Calculated properties

Crystal  Space group  Case  Method  Remark  Result  experiment
Hf6ZrSnO16  #38  -  PBEsol  -  V/N 10.9 A^3/atom  -
β-tin(IV) nitride(0001)  -  8.6-Å-thick slab  PBEsol  doubtful: the gap is so narrow that the bands may be crossed or inverted  calculated band-gap energy 0.04 eV  bulk Sn3N4 (Fd-3m): band gap 1.6 eV (powder, soft X-ray absorption and emission spectroscopy)
In2Ga3AlAs3P3  #1  -  PBEsol  -  calculated band-gap energy 0.64 eV  -
HfNbCN  #187  O_C, 1-in-8 replacement  SevenNet-l3i5 (machine-learned potential)  -  energy of substitution -3.33 eV  -